crystal  symmetry  case  method  remark  result  experimental value
PbTiCSe  R3m  -  rev-vdW-DF2  -  atomic volume 24.6 Å^3/atom  -
TaMo2S4TeSe  -  2D form  PBEsol  doubtful  vacuum work function 5.13 eV  -
cubic CoZrF6  Fm-3m  -  r2SCAN+rVV10  -  electron spin polarization in an energy window around E_F -100 %; maximum local spin moment 2.631 μB  -
LiInS2  P3m1  -  MACE-MPA-0 (machine-learned potential)  -  lowest zone-centre optic mode frequency (negative when imaginary) 59.26 cm^-1  -
hexagonal BN  -  -0.8% uniaxial strain along [11-20]  HSE06@PBE  -  calculated band gap 4.82 eV  unstrained BN (hexagonal, P63/mmc): band gap 5.97 eV (single crystal)
MgZnO2  P4/mmm  +2% uniaxial strain along [100]  PBE  doubtful  m_h* (harmonic average over directions) 0.738 m0  -
RhCo  P-6m2  +2.4% biaxial strain in the (10-10) plane  SevenNet-l3i5 (machine-learned potential)  -  atomic volume 12.9 Å^3/atom  -
SnSSe  P3m1  +1.6% biaxial strain in the (0001) plane  PBEsol+D3  -  calculated band gap 0.35 eV  SnSSe (alloy, P-3m1): band gap 1.59 eV (nanostructure, diffuse reflectance)
chalcopyrite MgGeAs2  -  -  PET-OMAD-S (machine-learned potential)  -  polycrystalline shear modulus in the Voigt-Reuss-Hill approximation 24.57 GPa; Young's modulus (Voigt–Reuss–Hill average) 64.14 GPa; single-crystal elastic constant C11 82.31 GPa; single-crystal elastic constant C12 45.53 GPa; single-crystal elastic constant C13 43.42 GPa; single-crystal elastic constant C33 68.18 GPa  -
LiAsO2  R-3m  -  PBE  -  Debye characteristic temperature from elastic data 483.4 K  -
RhPtCd4  I4/mmm  -  MACE-MPA-0 (machine-learned potential)  -  polycrystalline shear modulus in the Voigt-Reuss-Hill approximation 35.16 GPa; Young's modulus (Voigt–Reuss–Hill average) 90.92 GPa; ν (Hill average) 0.293; polycrystalline longitudinal elastic wave velocity v_l 3.602 km/s; aggregate shear-wave velocity V_S 1.949 km/s; Debye characteristic temperature from elastic data 229.9 K  -
Pd3Ru3GeSi2  P-6  -  PBE  -  atomic volume 14.5 Å^3/atom  -
γ′-Fe4C  -  -  MACE-MPA-0 (machine-learned potential)  -  formation enthalpy 0.07 eV/atom  -
lonsdaleite (C)  P63/mmc  at 4 GPa  PBE0@PBE  -  calculated E_g^dir 7.004 eV  C (diamond, Fd-3m) at ambient pressure: smallest direct gap 7.3 eV
LaBiAl2O6  P42/mcm  -  AM05  doubtful: it includes the strain energy of another functional's geometry  relative energy vs. I-42m ordering 1.964 meV per atom  -
Mg2SSe  R-3m  -2.4% biaxial strain in the (11-20) plane  PBEsol  -  atomic volume 18.2 Å^3/atom  -
Co3Ge2S2  R-3m  -  PBE  -  magnetic moment per atom 0.11 μ_B/atom  -
GeSi11C2  R3m  -1.2% biaxial strain in the (0001) plane  GFN1-xTB (tight binding)  -  electronic density of states near the Fermi level (within about 0.4 eV) 0.137 states/eV per atom  -
MgZn7O8  R3m  -1% biaxial strain in the (10-10) plane  rigid-ion Morse (force field)  -  atomic volume 11.6 Å^3/atom  -
EuSrO2  P2/m  -  PET-OMat-S (machine-learned potential)  -  atomic volume 17.0 Å^3/atom  -
Ta2VMn  P2/m  -2% biaxial strain in the (001) plane  LDA  -  electronic density of states near the Fermi level (within about 0.2 eV) 0.902 states/eV per atom; mean Fermi velocity ⟨v_F⟩ 3.971 10⁵ m/s; ⟨σ_∥⟩ (tension positive) -5.768 GPa  -
Cs2K4Ni2O5  P42/mnm  -  PBE+U  -  a 6.900 Å; cell parameter along the c axis 11.74 Å  -
HfSSe  P3m1  P3m1 order with 25% unlike pairs  optB88-vdW  -  formation enthalpy -1.66 eV/atom  -
Sn2SSe  Pmn21  -  rVV10  -  atomic volume 27.5 Å^3/atom  -